At the PBE+D3(BJ) level, NbWS2Se2 (Pm, no. 6) ([010] axis strained uniaxially by -1.5%) shows a density of states within about 0.4 eV of the Fermi energy of 0.385 states/eV per atom, an energy relative to the unstrained structure of 2.700 meV/atom and a uniaxial stress (+ tensile, − compressive) of -2.752 GPa.
According to GGA-PBEsol, SrRuPt (Imma, no. 74) (using the SrFePt cell parameters) has an average nearest-neighbor distance of 2.789 Å and an average distance from the Ru site to its 6 nearest neighbors of 2.660 Å.
According to PBE0@PBE, Li6NbAsO8 (P2, no. 3) ([010] axis strained uniaxially by +1%) has a calculated VBM–CBM gap of 5.87 eV.
At the GGA-PBEsol level, ordered W0.125Mo0.875N (P-6m2, no. 187) (+1% strain along the [0001] axis, no transverse cell relaxation) shows a density of states within about 0.4 eV of the Fermi energy of 0.402 states/eV per atom, an energy relative to the unstrained structure of 2.494 meV/atom and a uniaxial stress (+ tensile, − compressive) of 7.966 GPa.
According to LAK, VReIrPt (Pmm2, no. 25) (biaxial ε∥ = -4.5%, (001) plane) has a density of states within about 0.2 eV of the Fermi energy of 0.549 states/eV per atom and an average electron speed at the Fermi level of 4.620 10⁵ m/s.
According to GGA-PBEsol, Ti2TaCu3 (P3m1, no. 156) (at 10 GPa) has a relative change in volume ΔV/V0 of -6.190 %.
According to GGA-PBEsol, rutile zinc fluoride ([100] axis strained uniaxially by +1.6%) has a volume of 11.7 Å3/atom. Measurements on unstrained ZnF2 (P42/mnm) find a volume of 11.55 Å³/atom (diffraction).
At the PET-OMat-S (machine-learned potential) level, NbSSe (P-6m2) (P-6m2 order with 5% unlike pairs) (remark: doubtful: it includes the strain energy of another functional's geometry) shows a total-energy difference E − E(ordered P3m1) of 0.744 meV/atom.
At the GGA-PBE level, ordered Hg0.5Mg0.5Se0.5Te0.5 (R3m, no. 160) shows a volume of 32.5 Å3/atom.
At the PET-OMat-S (machine-learned potential) level, GaAl2N2As (P3m1, no. 156) shows a volume of 14.5 Å3/atom.
At the optB88-vdW level, MnCoPtNi5 (Pmmm) (-1.5% biaxial strain in the (001) plane) shows a net magnetization of 0.98 μB per atom.
At the DFT-LDA level, NiCu2Al (R-3m, no. 166) ([0001] axis strained uniaxially by +2.25%) shows a density of states within about 0.2 eV of the Fermi energy of 0.611 states/eV per atom and an average electron speed at the Fermi level of 4.484 10⁵ m/s.